Benchmark for C6H4Ag2N2O5 (P21/c)

Volume
- calculated, r2SCAN+rVV10: 10.11 Å³/atom
- measured: 10.87 Å³/atom (293 K, diffraction)